First-principles data

As measured, unstrained Fe0.5Ni0.5 (alloy, Fm-3m) has an ordered moment of 2.6 μB (for Fe, neutron diffraction and magnetometry).
Task: estimate the DFT-PBE result for L10 NiFe [P4/mmm] (+2% biaxial strain in the (001) plane, other dimensions held).
Answer: density of states N(E) averaged over approximately EF ± 0.2 eV 0.702 states/eV per atom, average electron speed at the Fermi level 4.357 10⁵ m/s, spin polarisation in the vicinity of the Fermi level -51.51 %, largest on-site spin moment 2.874 Bohr magnetons, strain energy Es 11.31 meV atom⁻¹ and mean biaxial stress (tension positive) 7.339 GPa

Task: estimate the LAK result for monoclinic Ti5ZrN6 [C2/m] (-2% isotropic strain within the (001) plane).
Answer: density of states N(E) averaged over approximately EF ± 0.4 eV 0.396 states/eV per atom

Q: What does DFT-r2SCAN give for tetragonal Au2Na2TeSe [P4mm] (1.5 GPa) (remark: without LO-TO splitting)?
A: The highest Γ-point phonon frequency is 182 cm^-1.

In the lab, C (diamond, Fd-3m) shows a static permittivity of 5.5 (undoped).
Q: What does DFT-PBE give for C [Fd-3m] (+4.5% uniaxial strain along [001], other dimensions held)?
A: The static k value is 6.0.

Q: What does DFT-PBE give for Mn6ZnGeC2 [P4/mmm]?
A: The density of states N(E) averaged over approximately EF ± 0.2 eV is 0.721 states/eV per atom, the spin polarisation in the vicinity of the Fermi level is -37.55 % and the largest on-site spin moment is 1.677 Bohr magnetons.

Q: What does DFT-PBE give for rhombohedral Ti2Mn6C5 [R-3m]?
A: The atomic volume is 9.9 Å^3/atom.

Task: estimate the PBEsol+U result for tetragonal Al2CaSrO6 [P4/mmm].
Answer: density of states N(E) averaged over approximately EF ± 0.2 eV 0.639 states/eV per atom

Task: estimate the PET-MAD-S 1.6 (machine-learned potential) result for Au3La [Fm-3m].
Answer: formation energy per atom -0.67 eV atom⁻¹

Q: What does DFT-PBEsol give for Sn2SSe [P4/mmm] (-1.6% uniaxial strain along [100])?
A: The atomic volume is 24.8 Å^3/atom.

In experiments on NbO2 (I41/a), the volume is 11.69 Å³/atom (diffraction).
Q: What does DFT-PBEsol give for monoclinic NbO2 [C2/m]?
A: The atomic volume is 13.3 Å^3/atom.

Task: estimate the HSE06@PBE result for an ultrathin sheet of BiSnSbTe4 (+2% in-plane uniaxial strain perpendicular to the shortest lattice vector).
Answer: electron affinity χ 4.35 eV

Q: What does DFT (LDA) give for rock-salt GaP [Fm-3m]?
A: The density of states N(E) averaged over approximately EF ± 0.2 eV is 0.559 states/eV per atom and the average electron speed at the Fermi level is 8.277 10⁵ m/s.